In experiments on unstrained NaCuO (I4/mmm), the volume is 15.27 Å³/atom (diffraction). Calculations on NaCuO in I4/mmm (-2.4% biaxial strain in the (001) plane) with SevenNet-0 (machine-learned potential) yield a volume of 15.0 Å³/atom.
Calculations on wurtzite MgSe with PBE+D3(BJ) yield a volume of 26.4 Å³/atom.
Calculations on monoclinic ordered CdSe0.75Te0.25 in Cm, monoclinic with WC yield a volume of 30.1 Å³/atom.
With DFT-PBEsol, we obtain for hexagonal Ag4CuAl5 in P-6m2, hexagonal (-1.5% uniaxial strain along [0001]) a volume of 15.6 Å³/atom.